MgCu2-type Fe2Sc by GGA-PBEsol → cell volume per atom 13.4 Å^3/atom; vs observed: volume = 14.53 Å³/atom (diffraction)
Hg3Cs2C22 [P2/m] by r²SCAN → cell volume per atom 14.2 Å^3/atom
L12 Pt3Hf by r²SCAN → cell volume per atom 16.1 Å^3/atom; vs observed: Pt3Hf (P63/mmc): volume = 15.83 Å³/atom (diffraction)
Pt2Rh2Y5 [Pnma] by r2SCAN+rVV10 → cell volume per atom 22.4 Å^3/atom
ordered Cd0.5Zn1.5As2O7 [P2_1] by r²SCAN → cell volume per atom 12.7 Å^3/atom
Na2Si6O13 [Aea2] by r²SCAN → cell volume per atom 14.2 Å^3/atom
Sn4Zr5 [P6_3/mcm] by r²SCAN → cell volume per atom 22.4 Å^3/atom
Co2ReWP2 [Pmn2_1] by r²SCAN → cell volume per atom 11.8 Å^3/atom
BeB12H12 [C2/c] by HSEsol → cell volume per atom 11.2 Å^3/atom
Ti3SrO7 [P2_1/m] by r²SCAN → cell volume per atom 13.7 Å^3/atom
WRuTi14Bi16O56 [C2] by r²SCAN → cell volume per atom 13.0 Å^3/atom
PrCs2Te2I [P-3m1] by r²SCAN → cell volume per atom 46.4 Å^3/atom
PdSi9 [R-3m], no spin by r²SCAN → cell volume per atom 19.3 Å^3/atom
NiSc2RuTe2 [I-42d] by r2SCAN+rVV10 → cell volume per atom 19.5 Å^3/atom
AuRb2 [P4_2/mnm] by r²SCAN → cell volume per atom 57.1 Å^3/atom
Ca3YO3N [I-42m] by r²SCAN → cell volume per atom 14.2 Å^3/atom